First-principles data

When Ru<sub>3</sub>Sn<sub>7</sub> (Im-3m, No. 229) is calculated with revPBE, the cell volume per atom is 22 Å3/atom. When Ru3Sn7 (Im-3m) is measured, the volume is 20.46 Å³/atom (293 K, diffraction).

When ferroelectric LiTaO3 (R3c) is calculated with r2SCANh, the cell volume per atom is 10 Å3/atom. Measurements on LiTaO3 (R3c) find a volume of 10.57 Å³/atom (293 K, diffraction).

We ran vdW-DF3-opt2 on tetragonal CsAuBr3 perovskite (I4/mmm) and found that its cell volume per atom is 33 Å3/atom.

We ran PET-MAD (a learned potential that was trained on r2SCAN), at its own relaxed structure and not DFT's on B2 RhAl (Pm-3m) and found that its cell volume per atom is 13 Å3/atom.

When omeiite (OsAs<sub>2</sub>) (Pnnm, No. 58) is calculated with rev-vdW-DF2, the cell volume per atom is 17 Å3/atom. When it is measured, the volume is 16.66 Å³/atom (298 K, diffraction).

We ran r2SCAN0 on CrCl<sub>2</sub> (chromium(II) chloride) (Pnnm, No. 58) and found that its cell volume per atom is 23 Å3/atom. Experiment gives it a volume of 23.00 Å³/atom (diffraction).

We ran r2SCAN+rVV10 on MoOCl<sub>2</sub> (molybdenum oxydichloride) (C2/m, No. 12) and found that its cell volume per atom is 19 Å3/atom.

We ran SCAN on YTe3 (Cmcm) and found that its cell volume per atom is 30 Å3/atom.

When spinel zinc gallate is calculated with r2SCAN meta-GGA, the cell volume per atom is 10 Å3/atom.

When B2 HfRu is calculated with r2SCAN meta-GGA, the cell volume per atom is 17 Å3/atom. When it is measured, the volume is 16.77 Å³/atom (diffraction).

When RuIn<sub>3</sub> (P4<sub>2</sub>/mnm, No. 136) is calculated with HSEsol, the cell volume per atom is 22 Å3/atom.

When RbCu<sub>2</sub>VS<sub>4</sub> (Ama2, No. 40) is calculated with GGA-PBEsol, the cell volume per atom is 22 Å3/atom. Experimentally, it has a volume of 22.71 Å³/atom (293 K, diffraction).

When orthorhombic strontium hydride is calculated with HSEsol, the cell volume per atom is 14 Å3/atom. Experiment gives it a volume of 14.93 Å³/atom (293 K, diffraction).

When NbNi3 (Pmmn) is calculated with r2SCAN0, the cell volume per atom is 12 Å3/atom. In the lab, it shows a volume of 12.44 Å³/atom (diffraction).

We ran DFT-LDA on NdGaO3 (Pnma) and found that its cell volume per atom is 11 Å3/atom. In the lab, NdGaO3 (Pnma) shows a volume of 11.44 Å³/atom (diffraction).

We ran HSEsol on MgNi3C (Pm-3m) and found that its cell volume per atom is 11 Å3/atom.